Formula	Space group	Case	Method	Remark	Result	observed
hexagonal STeW	P-6m2	neutral sulfur antisite on the tellurium site (STe), 24-atom supercell at -1.2% (0001) epitaxial strain	PBE+D3(BJ)	-	average nearest-neighbor outward relaxation at the defect site -0.042 Å; maximum atomic displacement in the host lattice 0.045 Å	-
Si5CGe4	Cm	neutral C-on-Si antisite (next to 2 C), 30-atom cell	GGA-PBEsol	doubtful	computed energy separation between the highest filled and lowest empty states 0.000 eV	-
orthorhombic GePt2Si	Pmma	(100) surface plane, 7.5 Å thick film	RPBE	doubtful: it includes the strain energy of another functional's geometry	surface energy γ 0.42 J/m2	-
FeB-type TiSi	Pnma	neutral B interstitial, 32-atom cell, Ti-rich	PET-OMat-S (machine-learned potential)	-	formation energy 1.19 eV	-
ZrSnS4	Imma	-	GGA-PBEsol	-	E_f -0.93 eV atom⁻¹	-
MgCu2-type V2Zr	-	-	DFT-LDA	-	electronic density of states near the Fermi level (within about 0.4 eV) 1.802 states/eV per atom	-
cubic S3SeZn4	P-43m	-	GGA-PBEsol	-	cell length a 5.428 Å	-
monoclinic Ge2SSe	P21/m	sheet, 3-layer slab	rev-vdW-DF2	-	cleavage energy Ecl 0.51 J/m2	-
β-Zn2V2O7	C2/m	(110) surface, 5.0 Å film	r²SCAN	-	computed band gap Eg 2.81 eV	-
cubic B6Ba	Pm-3m	substitutional cesium on the barium site (CsBa), 1/4 substitution	MACE-MPA-0 (machine-learned potential)	-	substitution energy E_sub 3.64 eV	-
rhombohedral Ge3N8Si3	R3	neutral missing nitrogen atom (VN) (next to 2 Ge and 1 Si), relative to the pure elements, supercell of 28 atoms	GGA-PBEsol	doubtful	formation energy 3.41 eV	-
rutile F2Zn	P42/mnm	substitutional copper on the zinc site (CuZn), 1/8 substitution	GGA-PBE	-	computed width of the largest electronic gap close to EF 1.705 eV; computed energy separation between the highest filled and lowest empty states 0.277 eV	undoped F2Zn (P42/mnm): band gap = 7.0 eV
rhombohedral CdHgSeTe	R3m	(11-20) surface plane, 6.7 Å thick film	GGA-PBEsol	-	computed band gap Eg 0.91 eV	-
half-Heusler AsMnNi	-	(110) surface plane, 8.0 Å thick film	DFT-LDA	-	electronic density of states near the Fermi level (within about 0.2 eV) 0.430 states/eV per atom; spin polarization around the Fermi energy 49.27 %; max. atomic spin moment ms 4.022 μ_B	-
clinopyroxene MgGeO3	C2/c	-	GGA-PBE	-	cell volume per atom 11.3 Å³/atom	volume = 10.88 Å³/atom (293 K, diffraction)
cubic IrO2	Pa-3	(110) surface plane, 5.2 Å thick film	r²SCAN	doubtful: the cells may differ in a second way, such as a distortion that only some of them made, so their differences needn't come from the stated change	electronic density of states near the Fermi level (within about 0.2 eV) 0.323 states/eV per atom	-
monoclinic CoRh	C2/m	(100) surface plane, 8.3 Å thick film	GGA-PBEsol	-	electronic density of states near the Fermi level (within about 0.2 eV) 1.432 states/eV per atom; spin polarization around the Fermi energy -11.86 %; max. atomic spin moment ms 1.917 μ_B	-
monoclinic GaInN2	Cm	-	r²SCANh+D4	-	computed band gap Eg 1.46 eV	In0.5Ga0.5N (alloy, wurtzite, P63mc): band gap = 1.75 eV (film, 295 K, optical absorption)
GaAl2N3	Cm	-	PBEsol+D3	-	computed width of the largest electronic gap close to EF 3.435 eV; computed energy separation between the highest filled and lowest empty states 3.435 eV	GaAl2N3 (alloy, P63mc): band gap = 4.87 eV (film, optical transmittance and reflectance)
monoclinic Ge3Si2Sn	Cm	substitutional antimony on the germanium site (SbGe) (site 6 of 6), 1/18 substitution	r²SCAN	-	substitution energy E_sub 0.95 eV	-
rhombohedral AgAuCd4Li2	R3m	neutral missing cadmium atom (VCd) (next to 1 Ag, 1 Au and 6 Li), 32-atom host supercell	GGA-PBE	-	average nearest-neighbor outward relaxation at the defect site -0.192 Å; maximum atomic displacement in the host lattice 0.278 Å	-
rhombohedral PbSSnTe	R3m	-	HSE06@PBE	-	computed width of the largest electronic gap close to EF 0.489 eV; computed energy separation between the highest filled and lowest empty states 0.489 eV	-
α-N4Si3	P31c	substitutional carbon on the nitrogen site (CN) (site 4 of 4), 1/16 substitution	GGA-PBEsol	-	total magnetic moment per cell 0.999 μ_B; max. atomic spin moment ms 0.355 μ_B	-
diamond cubic Si	Fd-3m	(111) surface, 6.3 Å film, hydrogen-capped	GGA-PBEsol	-	computed band gap Eg 1.31 eV	bulk Si (Fd-3m): band gap = 1.11 eV (indirect)
Ga2La	-	(11-20) film, t ≈ 8 Å, outermost Ga atoms replaced with Si	PBEsol+D3(BJ)	doubtful	electronic density of states near the Fermi level (within about 0.2 eV) 0.511 states/eV per atom	-
rhombohedral INZr	R-3m	neutral missing nitrogen atom (VN), 24-atom host supercell	r²SCAN+D3(BJ)	doubtful	total magnetic moment per cell 0.122 μ_B; max. atomic spin moment ms 0.014 μ_B	-
orthorhombic GeSiW	Cmcm	(010) surface plane, 16.1 Å thick film	r²SCAN	-	work function φ 4.35 eV	-
GeCrTe3	-	sheet	GGA-PBE	doubtful: it includes the strain energy of another functional's geometry	E_f -0.15 eV atom⁻¹	-
tetragonal MoO6Sr2Zn	-	substitutional tantalum on the molybdenum site (TaMo), 1/4 substitution	GGA-PBEsol	doubtful	total magnetic moment per cell 0.917 μ_B	-
monoclinic CCr2NNb2	P21/m	(010) surface plane, 7.6 Å thick film	GGA-PBEsol	doubtful	surface energy γ 3.37 J/m2	-
trigonal GaInP2	P3m1	(11-20) surface plane, 4.0 Å thick film	HSE06@PBE	-	computed lowest direct bandgap 2.705 eV	bulk Ga0.5In0.5P (alloy, F-43m): band gap = 1.92 eV (298 K, totally disordered alloy, near 1:1 Ga:In)
monoclinic I4PbSn	P2/m	-	PET-OMat-S+D3(BJ) (machine-learned potential)	without LO-TO splitting	highest Γ-point phonon frequency 127 1/cm	-